First-principles data

[PET-OMAD-S (machine-learned potential)] monoclinic Pb2 S1 Se1 [C2/m], biaxial ε∥ = -2%, (001) plane (remark: without LO-TO splitting): highest phonon wavenumber at q = 0 (without LO–TO splitting) = 202 cm-1
[PET-MAD-S 1.6 (machine-learned potential)] tetragonal Al2 Ir1 Ru3 Ti2 [I-4m2] (remark: without LO-TO splitting): highest phonon wavenumber at q = 0 (without LO–TO splitting) = 383 cm-1
[r2SCAN meta-GGA] tetragonal Li1 Te2 Y1 [I41/amd] (remark: without LO-TO splitting): highest phonon wavenumber at q = 0 (without LO–TO splitting) = 162 cm-1
[DFT (PBEsol)] CrTiSi3C5 [P3m1], -1% biaxial strain in the (0001) plane (remark: without LO-TO splitting): highest phonon wavenumber at q = 0 (without LO–TO splitting) = 827 cm-1
[DFT (PBEsol)] tetragonal Cs4 Cu1 O2 Rb1 S1 [P4/mmm] (remark: without LO-TO splitting): highest phonon wavenumber at q = 0 (without LO–TO splitting) = 623 cm-1
[rVV10] triclinic Bi3 Br4 S4 Sb1 [P1], biaxial ε∥ = +1.2%, (100) plane (remark: without LO-TO splitting): highest phonon wavenumber at q = 0 (without LO–TO splitting) = 292 cm-1
[DFT (PBEsol)] HfTa2V3C3 [P3m1] (remark: without LO-TO splitting): highest phonon wavenumber at q = 0 (without LO–TO splitting) = 665 cm-1
[DFT (PBEsol)] rhombohedral Cd1 S3 Se2 Zn4 [R3m] (remark: without LO-TO splitting): highest phonon wavenumber at q = 0 (without LO–TO splitting) = 333 cm-1
[DFT (PBEsol)] monoclinic Br1 H1 Se1 Tl2 [P21/m], biaxial ε∥ = -1.2%, (001) plane (remark: without LO-TO splitting): highest phonon wavenumber at q = 0 (without LO–TO splitting) = 2208 cm-1
[DFT (PBEsol)] rhombohedral Au1 Ba2 Cl1 O2 [R-3m] (remark: without LO-TO splitting): highest phonon wavenumber at q = 0 (without LO–TO splitting) = 591 cm-1
[DFT (PBEsol)] hexagonal Al1 Pt1 Zn2 [P63/mmc] (remark: without LO-TO splitting): highest phonon wavenumber at q = 0 (without LO–TO splitting) = 365 cm-1
[DFT (PBEsol)] orthorhombic Mg4 O5 Zn1 [Immm], under 8 GPa (remark: without LO-TO splitting): highest phonon wavenumber at q = 0 (without LO–TO splitting) = 639 cm-1
[r2SCAN meta-GGA] trigonal Cd3 Mg1 S3 Se1 [P3m1] (remark: without LO-TO splitting): highest phonon wavenumber at q = 0 (without LO–TO splitting) = 323 cm-1
[r2SCAN meta-GGA] L12 PtPd3, biaxial ε∥ = -1%, (001) plane (remark: without LO-TO splitting): highest phonon wavenumber at q = 0 (without LO–TO splitting) = 220 cm-1
[DFT (PBEsol)] cubic Al1 Co1 Mo1 W1 [F-43m] (remark: without LO-TO splitting): highest phonon wavenumber at q = 0 (without LO–TO splitting) = 325 cm-1
[r2SCAN meta-GGA] tetragonal Gd1 O1 Se2 Te1 [P4/nmm] (remark: without LO-TO splitting): highest phonon wavenumber at q = 0 (without LO–TO splitting) = 456 cm-1
[DFT (PBEsol)] cubic Al1 Co1 Zn1 Zr1 [F-43m] (remark: without LO-TO splitting): highest phonon wavenumber at q = 0 (without LO–TO splitting) = 275 cm-1
[r2SCAN meta-GGA] LuHOSe [P21/m] (remark: without LO-TO splitting): highest phonon wavenumber at q = 0 (without LO–TO splitting) = 3623 cm-1
[r2SCAN+D3(BJ)] tetragonal K1 Na2 O4 Sb1 [I-42m] (remark: without LO-TO splitting): highest phonon wavenumber at q = 0 (without LO–TO splitting) = 723 cm-1
[r2SCAN meta-GGA] orthorhombic tellurium dioxide (TeO2) [Fdd2], under 10 GPa (remark: without LO-TO splitting): highest phonon wavenumber at q = 0 (without LO–TO splitting) = 758 cm-1 [observed: TeO2 (P43212) at ambient pressure: highest zone-centre phonon = 786 cm⁻¹ (single crystal, 85 K, Raman scattering)]
[HSE06 hybrid DFT] tetragonal Al4 Fe1 Ti3 [P4/mmm] (remark: without LO-TO splitting): highest phonon wavenumber at q = 0 (without LO–TO splitting) = 407 cm-1
[HSE06 hybrid DFT] RbAu2PTe4 [I222] (remark: without LO-TO splitting): highest phonon wavenumber at q = 0 (without LO–TO splitting) = 373 cm-1
[r2SCAN meta-GGA] shirokshinite (KNaMg2Si4O10F2), [100] axis strained uniaxially by -4.5% (remark: without LO-TO splitting): highest phonon wavenumber at q = 0 (without LO–TO splitting) = 1158 cm-1
[PET-OMat-S (machine-learned potential)] half-Heusler HfRhAs (remark: without LO-TO splitting): highest phonon wavenumber at q = 0 (without LO–TO splitting) = 200 cm-1